{"formula": "orthorhombic CoP (100) surface", "sg": "Pnma", "case": "7.5 Å film", "xc": "DFT (LDA)", "WF [eV]": 5.11}
{"formula": "trigonal ordered InSe0.75S0.25", "sg": "P3m1", "case": "neutral In vacancy (V_{In}) (site 2 of 4), 32-atom cell", "xc": "PBE+D3(BJ)", "remark": "doubtful: the moment doesn't fit the electron count, so bands are partly filled on this k-mesh", "calculated gap between the highest occupied and lowest unoccupied levels [eV]": 0.000}
{"formula": "TaNbCS", "sg": "Imm2", "xc": "DFT-PBEsol", "average DOS within approximately ±0.2 eV of the Fermi level [states/eV per atom]": 0.163, "mean Fermi velocity ⟨v_F⟩ [10⁵ m/s]": 3.370, "Hill-averaged shear modulus G_H [GPa]": 169.8, "Young's modulus (Voigt–Reuss–Hill average) [GPa]": 415.6, "isotropic Poisson ratio (VRH)": 0.224, "speed of sound (longitudinal, polycrystalline) [km/s]": 6.898}
{"formula": "rutile GeO2 (110) surface", "sg": "P42/mnm", "case": "12.5 Å film", "xc": "PET-MAD-S 1.6 (machine-learned potential)", "E_surf [J/m^2]": 1.12}
{"formula": "Zn4SSeTe2", "sg": "Cm", "case": "neutral Zn-on-S antisite, 32-atom cell", "xc": "DFT-PBE", "average outward breathing displacement of the defect's nearest neighbours [Å]": 0.193, "maximum host-atom displacement [Å]": 0.522}
{"formula": "C54 TiSi2", "sg": "Fddd", "case": "(001) surface, 8.5 Å film", "xc": "DFT-PBEsol", "E_surf [J/m^2]": 2.16}
{"formula": "wurtzite CdSe", "sg": "P63mc", "case": "As at the Se position (As_{Se}), 1 in 18", "xc": "DFT-HSE06", "remark": "doubtful", "total spin moment m_s of the cell [Bohr magnetons]": 1}
{"formula": "monoclinic Co2InLi3O6", "sg": "C2/m", "xc": "DFT-r2SCAN", "atomic volume [Å3/atom]": 8.9}
{"formula": "Ta5NbSb2", "sg": "P-4m2", "xc": "MACE-MPA-0 (machine-learned potential)", "transverse acoustic velocity v_T in polycrystalline form [km/s]": 2.403, "Debye temperature from elastic wave velocities [K]": 304.1}
{"formula": "tetragonal B2TaNbO8", "sg": "I-4m2", "xc": "MACE-MPA-0+D3(BJ) (machine-learned potential)", "Hill-averaged shear modulus G_H [GPa]": 141.1, "Young's modulus (Voigt–Reuss–Hill average) [GPa]": 357.2, "maximum zone-centre vibrational frequency of the computational cell [cm-1]": 959.2, "alloy formation enthalpy from the I41/amd parent compounds BNbO4 and BTaO4 [meV atom⁻¹]": -0.293, "isotropic Poisson ratio (VRH)": 0.266, "speed of sound (longitudinal, polycrystalline) [km/s]": 8.242}
{"formula": "rhombohedral CsSbF6 (11-20) surface", "sg": "R-3", "case": "11.3 Å film", "xc": "DFT-PBE", "valence band maximum below the vacuum level [eV]": 9.42}
{"formula": "CaHCl", "sg": "P63/mmc", "case": "(11-20) surface, 7.7 Å film", "xc": "PBE+D3(BJ)", "valence band maximum below the vacuum level [eV]": 5.05}
{"formula": "monoclinic ordered Ta0.5Nb0.5W (001) surface", "sg": "C2/c", "case": "6.9 Å film", "xc": "DFT (LDA)", "average DOS within approximately ±0.2 eV of the Fermi level [states/eV per atom]": 1.009}
{"formula": "trigonal SnO2 (0001) surface", "sg": "P3121", "case": "6.3 Å film", "xc": "DFT-PBEsol", "nearest-neighbor distance averaged over all atoms [Å]": 1.979, "vertical distance between the film's topmost and bottommost nuclei [Å]": 3.184, "shortest interatomic distance d_min [Å]": 1.930}
{"formula": "ordered AlSe0.5S0.5", "case": "neutral Se vacancy (V_{Se}) in a sheet, 36-atom cell", "xc": "revPBE+D3(BJ)", "remark": "doubtful", "valence band maximum below the vacuum level [eV]": 5.50}
{"formula": "monoclinic In5P2AsSb2", "sg": "Cm", "xc": "DFT-r2SCAN", "atomic volume [Å3/atom]": 29.8}
{"formula": "rhombohedral Li4SrCTe (11-20) surface", "sg": "R3m", "case": "8.5 Å film", "xc": "DFT (LDA)", "remark": "doubtful: the gap is so narrow that the bands may be crossed or inverted", "calculated E_gap [eV]": 0.13}
{"formula": "Ta3Nb2C5", "sg": "C2/m", "xc": "DFT (LDA)", "cell length a [Å]": 10.39, "b lattice parameter [Å]": 3.128, "cell length c [Å]": 7.669}
{"formula": "tetragonal BiMgYSb", "sg": "P4/nmm", "case": "neutral Y vacancy (V_{Y}), 32-atom cell", "xc": "revPBE", "remark": "doubtful", "average DOS within approximately ±0.4 eV of the Fermi level [states/eV per atom]": 0.384}
{"formula": "perovskite-type NbRbO3", "sg": "Amm2", "case": "neutral O vacancy (V_{O}) (next to 1 Nb), 30-atom cell, from the pure elements", "xc": "DFT-r2SCAN", "formation energy [eV]": 5.43}
{"formula": "WMoSe2Te2", "sg": "P3m1", "case": "neutral W vacancy, 24-atom cell", "xc": "rev-vdW-DF2", "average outward breathing displacement of the defect's nearest neighbours [Å]": 0.000, "maximum host-atom displacement [Å]": 0.364}
{"formula": "TiO2-B", "case": "neutral Ti vacancy (V_{Ti}) (6-fold site), 36-atom cell", "xc": "DFT-PBE", "calculated widest band gap in the vicinity of the Fermi level [eV]": 2.072, "lab value": "TiO2 (TiO2 (B), C2/m): band gap 3.0 eV (n-type)"}
{"formula": "trigonal InCsI2", "sg": "P-3m1", "xc": "DFT-PBE", "cell length a [Å]": 5.171, "cell length c [Å]": 8.932, "ρ [g/cc]": 4.026, "nearest-neighbor distance averaged over all atoms [Å]": 3.661, "shortest interatomic distance d_min [Å]": 3.589}
{"formula": "orthorhombic PdTh (001) surface", "sg": "Pnma", "case": "5.8 Å film", "xc": "DFT-r2SCAN", "E_surf [J/m^2]": 1.43}
{"formula": "tetragonal LuNaO2 (001) surface", "sg": "I41/amd", "case": "7.5 Å film", "xc": "DFT-PBE", "valence band maximum below the vacuum level [eV]": 4.38}
{"formula": "rhombohedral BiNi2Y2Sb", "sg": "R3m", "xc": "PET-OMat-S (machine-learned potential)", "frequency of the lowest Γ-point optical mode (negative values denote imaginary frequencies) [cm-1]": 94.72}
{"formula": "W3Re", "sg": "Immm", "case": "(010) surface, 6.6 Å film", "xc": "DFT (LDA)", "remark": "doubtful: it includes the strain energy of another functional's geometry", "E_surf [J/m^2]": 3.56}
{"formula": "orthorhombic ordered Sn0.75Ge0.25O2", "sg": "Pmmm", "case": "neutral F interstitial (F_{i}), 24-atom cell", "xc": "DFT-PBEsol", "total spin moment m_s of the cell [Bohr magnetons]": 1, "largest local magnetic moment (spin contribution) [Bohr magnetons]": 0.567}
{"formula": "tetragonal Co2HfSi", "sg": "P4/mmm", "xc": "DFT-PBEsol", "cell length a [Å]": 2.786, "cell length c [Å]": 6.492, "ρ [g/cc]": 10.69, "nearest-neighbor distance averaged over all atoms [Å]": 2.467, "shortest interatomic distance d_min [Å]": 2.371}
{"formula": "orthorhombic Ga2Ag2ZrSr (100) surface", "sg": "Imm2", "case": "4.3 Å film", "xc": "DFT-r2SCAN", "average DOS within approximately ±0.2 eV of the Fermi level [states/eV per atom]": 0.905}
{"formula": "trigonal ordered Mg0.25Zn0.75O", "sg": "P3m1", "case": "neutral Mg self-interstitial (Mg_{i}), 32-atom cell", "xc": "HSE06@PBE", "remark": "doubtful: the cell, or its vacuum, may be too small for this result", "calculated widest band gap in the vicinity of the Fermi level [eV]": 2.036, "calculated gap between the highest occupied and lowest unoccupied levels [eV]": 2.036, "lab value": "Mg0.25Zn0.75O (alloy, wurtzite, P63mc): band gap 3.8 eV (film, 300 K, optical absorption)"}
{"formula": "Cu2WS2Se2", "sg": "Fmm2", "case": "sheet, 2 layers", "xc": "MACE-MPA-0+D3(BJ) (machine-learned potential)", "energy of cleavage [J/m^2]": 0.50}